Calculated properties

With PET-MAD-S 1.6 (machine-learned potential), we obtain for Ag5Mg3Y2 in Amm2 a volume per atom of 22.1 Å³ per atom.

Calculations on MoW2O9 in Cmmm (at p = 5 GPa) with HSE06@PBE yield a computed electronic band gap of 1.86 eV.

With r2SCAN meta-GGA, we obtain for ordered Si0.375Ge0.625 in Pmm2 (biaxially strained by +0.75% in the (100) plane) a cell parameter a of 3.935 Å, a cell parameter along the b axis of 7.951 Å, a c of 5.608 Å, a theoretical density of 4.234 g/cc, a mean nearest-neighbour (NN) spacing of 2.405 Å and a minimum first-shell coordination distance d_min of Ge of 2.410 Å.

Calculations on ScNbH2 in Pmmm (+0.8% uniaxial strain along [100]) with MACE-MPA-0 (machine-learned potential) (remark: without LO-TO splitting) yield a highest optical phonon frequency at Γ of 1343 cm^-1.

Calculations on a sheet of GeSnSSe3 (on the lattice of TiSnSSe3) with HSE06 hybrid DFT (remark: doubtful) yield a CBM depth below vacuum of 5.56 eV.

Calculations on ordered In0.5Ga0.5P in P-4m2 (lattice fixed to that of InGaAs2) with MACE-MPA-0 (machine-learned potential) (remark: without LO-TO splitting) yield a highest optical phonon frequency at Γ of 290 cm^-1. In experiments on unstrained In0.5Ga0.5P (alloy, F-43m), the highest zone-centre phonon is 372 cm⁻¹ (infrared transmission).

Calculations on cubic perovskite sodium magnesium fluoride with DFT (PBEsol) yield an isotropic shear modulus μ (Hill approximation) of 44.71 GPa, an isotropic Young's modulus in the Voigt–Reuss–Hill (VRH) scheme of 111.8 GPa, a c11 of 154.1 GPa, a c12 of 35.10 GPa and a c44 of 36.88 GPa. As measured, NaMgF3 (perovskite, Pnma) has a shear modulus of 46.7 GPa (298 K, Voigt-Reuss-Hill average).

Calculations on beta-yttrium pyrosilicate in C2/m ([001] axis strained uniaxially by +1%) with r2SCAN meta-GGA yield a volume per atom of 13.1 Å³ per atom. In experiments on unstrained Y2Si2O7 (C2/m), the volume is 12.92 Å³/atom (280 K, diffraction).

Calculations on ordered Zr0.5Ti0.5O2 in Pnc2 with DFT (PBEsol) yield a conduction-band effective mass of 2.59 m0.

With DFT (PBEsol), we obtain for MnMgSeTe in Pmm2 (remark: not the ground state) a lowest zone-center optical phonon frequency (negative if imaginary) of 53.81 cm^-1.

Calculations on AgNa3H4O4 in Cm with PW91 yield a computed electronic band gap of 1.18 eV.

Calculations on ordered Sn0.25Si0.75C in Amm2 with DFT (PBEsol) (remark: doubtful) yield an ε_s of 11.4.